Computed values

Within r2SCAN+rVV10, Cs5AuBi2 in #166 is found to have a volume per atom of 46.0 Å3/atom. (HBr)(HI)3 in #146 was studied in r2SCAN+rVV10, where its volume per atom equals 27.2 Å3/atom. Rb2Au3Bi in #160 was studied in DFT (PBE), where its volume per atom equals 35.0 Å3/atom. Within DFT (r2SCAN), LiNbRhAl in #216 is found to have a volume per atom of 14.3 Å3/atom. antifluorite Be2B was studied in DFT (PBE), where its volume per atom equals 8.0 Å3/atom. When Be2B (Fm-3m) is measured, the volume is 8.49 Å³/atom (diffraction). Zr4NiSi in P4/mcc was studied in DFT (r2SCAN), where its volume per atom equals 19.0 Å3/atom. Within DFT (r2SCAN), Cu2As in P4/nmm is found to have a volume per atom of 14.0 Å3/atom. As measured, it has a volume of 14.21 Å³/atom (diffraction). Within r2SCAN+rVV10, Ba2SrO3 in #139 is found to have a volume per atom of 19.7 Å3/atom. Within r2SCAN+rVV10, CaPbF4 in #141 is found to have a volume per atom of 15.1 Å3/atom. CaRhSi3 in #107 was studied in DFT (r2SCAN), where its volume per atom equals 17.1 Å3/atom. Within DFT (r2SCAN), KSrSb in #62 is found to have a volume per atom of 40.1 Å3/atom. CaTiSi2O7·3H2O in #1 was studied in DFT (r2SCAN), where its volume per atom equals 9.5 Å3/atom.